Simulation summary

With DFT-PBEsol, we obtain for orthorhombic AlNiRhMn [#47] a Debye temperature from elastic wave velocities of 436.3 K.
Calculations on monoclinic W4Nb2TaNi [#12] with WC yield a density of electronic states g(E) within roughly 0.2 eV on either side of the Fermi level of 0.826 states/eV per atom.
With DFT (LDA), we obtain for rhombohedral AlInY3N5 [#160] a m_h* (harmonic average over directions) of 0.635 m_0.
With r2SCAN+D3(BJ), we obtain for monoclinic C14H8S6 [#14] (at 4 GPa) a conduction-band effective mass of 1.57 m_0.
With rVV10, we obtain for triclinic InSbSe4 [#2] a calculated density of 5.563 g/cm3, an avg. NN distance r_NN of 2.639 Å, a lattice parameter a of 8.434 Å, a b lattice parameter of 9.431 Å and a cell parameter along the c axis of 9.846 Å.
With PET-OMat-S (machine-learned potential), we obtain for C11b Cr2Al [I4/mmm] (at 4 GPa) a mean atomic volume of 12.3 Å³/atom.
With DFT-PBEsol, we obtain for monoclinic Ni5Ir [#12] a mean atomic volume of 11.1 Å³/atom.
With DFT-r2SCAN, we obtain for hexagonal CdCsSb [#186] a calculated density of 4.491 g/cm3, an avg. NN distance r_NN of 3.179 Å, a lattice parameter a of 4.875 Å, a cell parameter along the c axis of 13.19 Å and an average distance from the Cd site to its 3 nearest neighbors of 2.827 Å.
With MEAM (force field), we obtain for orthorhombic Ni3Cr5 [#65] (remark: doubtful: it relaxed to a cell whose proportions differ from the given one's by over 8%; without LO-TO splitting) a highest-frequency Γ mode without LO–TO splitting of 230 cm-1.
With DFT (LDA), we obtain for monoclinic C9H6CrO3 [#11] (at 1 GPa) (remark: doubtful) a m_h* (harmonic average over directions) of 9.150 m_0.
Calculations on trigonal PtSnS3Te [#156] (+1.6% uniaxial strain along [11-20]) with rev-vdW-DF2 yield a mean atomic volume of 22.9 Å³/atom.
With PBEsol+DMFT, we obtain for tetragonal Al3CoMn2 [#123] (-1.5% biaxial strain in the (001) plane) a largest long-lived d-shell local moment in the paramagnetic state of 2.245 μ_B and a largest equal-time local magnetic moment of any d shell of 2.749 μ_B.
Calculations on rhombohedral NiCoGeSi3 [#160] with DFT-HSE06 (remark: without LO-TO splitting) yield a highest-frequency Γ mode without LO–TO splitting of 387 cm-1.
With r2SCAN+D3(BJ)-ATM, we obtain for triclinic C4H5IN2O [#2] (-4.5% biaxial strain in the (010) plane, other dimensions held) a m_h* (harmonic average over directions) of 2.692 m_0, an elastic strain energy of 5.535 meV atom⁻¹ and an avg. in-plane stress (+ = tension) of -1.962 GPa.
Calculations on orthorhombic CoC4N2H4Br2 [#65] with r2SCAN+rVV10 yield a maximum site-projected spin moment of 2.553 μ_B.
With DFT (LDA), we obtain for orthorhombic TaAs2BiO10 [#42] (at 8 GPa) a mean atomic volume of 11.2 Å³/atom.
Calculations on tetragonal Al3Ag2 [#139] with PET-OMat-S (machine-learned potential) yield an E_form of -0.02 eV/atom.
Calculations on monoclinic Ru4ZrSc3 [#12] with MACE-MPA-0 (machine-learned potential) yield an E_form of -0.60 eV/atom.
Calculations on monoclinic GaCd2AgSe4 [#6] with DFT-r2SCAN yield a lattice parameter a of 6.984 Å, a b lattice parameter of 4.186 Å, a cell parameter along the c axis of 7.458 Å, a calculated density of 5.471 g/cm3, an avg. NN distance r_NN of 2.498 Å and a conventional unit-cell parameter β of 90.61 deg. Measurements on GaCd2AgSe4 (orthorhombic wurtzite superstructure) find a density of 5.763 g/cm³ (calculated from lattice parameters).
With DFT-PBEsol, we obtain for tetragonal InZr4Hf [#123] an incompressibility of 100 GPa.
Calculations on α-Fe2O3 [#167] (+3.38% shear strain between [11-20] and [0001]) with DFT-HSE06 yield a calculated energy band gap of 2.18 eV. In experiments on Fe2O3 (R-3c), the optical gap is 2.15 eV (roughly, at room temperature, from the reflectance spectrum, on a powder).
Calculations on hexagonal Co3Ge [#194] with DFT-PBEsol yield an E_form of -0.11 eV/atom.
Calculations on monoclinic SnCdAg2Se2Te2 [#5] with mBJ yield a calculated lowest direct band-gap energy E_dir of 0.567 eV.
Calculations on cubic Rb3PoF [#221] with DFT-r2SCAN yield a calculated energy band gap of 2.23 eV.